DFT results

Formula; Symmetry; Functional; Result; experiment
PbCu2SiS4; P3221; time-dependent r2SCAN; main peak position of the TDDFT energy-loss function 19.0 eV; -
YMgTl; P-62m; r2SCAN, with independent particles; "film k at 248 nm 2.40; film RI at 248 nm 1.50"; -
CdNiP₂O₇; C2; r2SCAN+U; theoretical energy band gap 4.4 eV; -
germanium; -; HSE06; theoretical energy band gap 0.8 eV; -
lithium indium tungstate; C2/c; r²SCAN; theoretical direct band gap 3.68 eV; -
hafnium pentatelluride; Cmcm; rev-vdW-DF2; average volume per atom 33 Å³ per atom; volume = 32.95 Å³/atom (diffraction)
Li₂SnSeS₂; Cmc2₁; AMSET without the carriers' screening of phonons (r2SCAN's bands fitted to HSE06's, with spin-orbit coupling); "p-type carrier mobility at 600 K computed with AMSET 4 cm2/V·s; peak thermoelectric power factor (PF) for holes calculated with AMSET at 600 K 4.9 μW/(cm K²); S (AMSET, p = 10¹⁹ cm⁻³, T = 600 K) 468 μV/K; peak p-type ZT at 600 K with an assumed lattice thermal conductivity 0.25; μ_h (AMSET, 600 K, second-best axis) 4 cm2/V·s; polar optical phonon scattering rate of holes in the pure crystal at 600 K 285.4 per ps"; -
ordered HgSe₀.₇₅S₀.₂₅; P3₂21; HSE06; theoretical direct band gap 2.01 eV; -
AgHg2AlS4; I-4; r2SCAN+rVV10; total magnetic moment per atom 0.0 μB/atom; -
EuIr₄In₂Ge₄; I-42m; r²SCAN; average volume per atom 19 Å³ per atom; -
OsGa₃; P4₂/mnm; HSE06; theoretical energy band gap 1.1 eV; -
MgVO₃; Cmcm; r²SCAN; "MFP below which phonons contribute 50% of κ_lat at 300 K (r²SCAN, BTE) 61.9 nm; relative weight of four-phonon processes in the scattering of heat-conducting phonons at 300 K (r2SCAN Boltzmann transport) 22.0 %"; -